Simulation summary

With GGA-PBE, we obtain for Hf4IrNi (F-43m) a volume of 19 Å³ per atom. When SiO2 (P3121) is measured, the volume is 12.58 Å³/atom (diffraction). With rigid-ion Morse (force field), we obtain for SiO2 (Fddd) a volume of 14 Å³ per atom. With PET-OMat-S (machine-learned potential), we obtain for Ta3VO10 (Pm) (pressurized to 12 GPa) a volume of 12 Å³ per atom. Calculations on K4PCl (R-3m) with PET-OMAD-S (machine-learned potential) yield a volume of 37 Å³ per atom. In experiments on unstrained RhSi (P21/c), the volume is 13.04 Å³/atom (diffraction). With GGA-PBE, we obtain for RhSi (P21/c) (-1.2% uniaxial strain along [001]) a volume of 13 Å³ per atom. Calculations on Pd4In (P-6m2) with GGA-PBE yield a volume of 17 Å³ per atom. With GGA-PBEsol, we obtain for ordered Zr1.5Ti1.5C2 (P3m1) a volume of 14 Å³ per atom. Calculations on Pd3Ni5 (Pm) ((001)-plane biaxial strain: +2.4%) with MEAM (force field) yield a volume of 13 Å³ per atom. Calculations on RbCdF3 (Pm-3m) ((110)-plane biaxial strain: -2.25%) with CHGNet 0.3.0+D3(BJ) (machine-learned potential) yield a volume of 18 Å³ per atom. With GGA-PBE, we obtain for RuAl2B6 (R-3m) (ordered R-3m structure with 42% unlike-atom pairs) a volume of 9 Å³ per atom. With rVV10, we obtain for HfAg (P4/nmm) a volume of 20 Å³ per atom. With PET-OMat-S (machine-learned potential), we obtain for ordered Ge0.625Si0.375 (P3m1) a volume of 22 Å³ per atom.